{"compound": "MnBi₂Se₂Te₂", "space_group": "R3̄m", "system": "sheet, 2-layer", "method": "LDA (VWN)", "net moment [μB/atom]": 0.71}
{"compound": "Mn₂FeSn", "space_group": "Ama2", "lab value": "Mn2FeSn (alloy, P63/mmc): saturation moment per atom 1.045 μB (5 K, neutron powder diffraction)", "method": "RPBE", "net moment [μB/atom]": 1.35}
{"compound": "FeNi2B3", "space_group": "C2/m", "method": "LDA", "net moment [μB/atom]": 0.12}
{"compound": "FePt₃Ni₂", "space_group": "P4/mmm", "method": "PBEsol", "net moment [μB/atom]": 0.86}